DFT results

Crystal  Symmetry  System  Functional  Remark  Result  measured
rock-salt CNb  -  -  PBE  -  B_0 301 GPa  bulk modulus 307 GPa (initial value from lattice parameter compression, shock-based marker pressure scale, high-pressure X-ray diffraction)
Al5BN6  R3  +1.2% uniaxial strain along [0001]  HSE06@PBE  -  calculated E_g^dir 5.761 eV  -
BiSbSe3  -  2D sheet, +1.5% biaxial strain in its plane  r2SCAN+D4  doubtful  valence band maximum below the vacuum level 6.01 eV  -
CoLi4O6Ru  C2  -  PBE+U  -  cell volume per atom 8.7 Å³/atom  -
SSeTi  -  2D sheet, -2.4% biaxial strain in its plane  PBE  -  ⟨d_NN⟩ 2.453 angstrom; geometric thickness (center to center of the outermost atoms) 3.038 angstrom; minimum first-shell coordination distance d_min of S 2.395 angstrom; longest S bond length in the first coordination shell 2.395 angstrom  -
F2Pb  Fm-3m  -  LDA  -  cell volume per atom 16.4 Å³/atom  volume 17.46 Å³/atom (diffraction)
BaMnO6SrW  F-43m  at 12 GPa  r2SCAN  doubtful: the k-mesh, or the interpolation on it, may be too coarse  largest local magnetic moment (spin contribution) 3.784 μB  -
GeLaO8SiTa  I-4m2  -  r2SCAN  -  calculated density 6.164 g/cm^3; ⟨d_NN⟩ 1.788 angstrom; unit cell dimension a 6.947 angstrom; cell parameter along the c axis 6.125 angstrom; average distance from the La site to its 4 nearest neighbors 2.316 angstrom  -
Cs2Se  Pnma  -  revPBE+D3(BJ)  doubtful: it includes the strain energy of another functional's geometry  total-energy difference E − E_P63/mmc -39.63 meV atom⁻¹  -
B2 AlCo  -  -  rSCAN  -  magnetic moment per atom 0.05 μB/atom  -
Al3AsSb2  P3m1  -3% biaxial strain in the (11-20) plane  PBE  -  E_strain 18.41 meV atom⁻¹; mean in-plane stress σ_∥ (positive = tensile) -3.546 GPa  -
InN6Sc2Y3  P2/m  +0.75% uniaxial strain along [100]  PBE  -  conduction-band effective mass 0.26 m₀  -
HfSSe  P2_1/m  +1.6% uniaxial strain along [001]  r2SCAN+rVV10  -  lowest zone-center optical phonon frequency (negative if imaginary) 57.67 cm-1  -
FeIr  R-3m  +1.5% biaxial strain in the (0001) plane  PBE  doubtful: the average over energy may be far from the value at the Fermi level itself, and can even change the other way  N(E) within ~0.4 eV of E_F 0.892 states/eV per atom  -
TiPtSi  F-43m  -2.4% biaxial strain in the (001) plane  PW91  -  E_strain 12.82 meV atom⁻¹; mean in-plane stress σ_∥ (positive = tensile) -4.809 GPa  -
tetragonal Br6K2Sn  -  +2% uniaxial strain along [100]  HSE06@PBE  -  calculated band gap 2.56 eV  -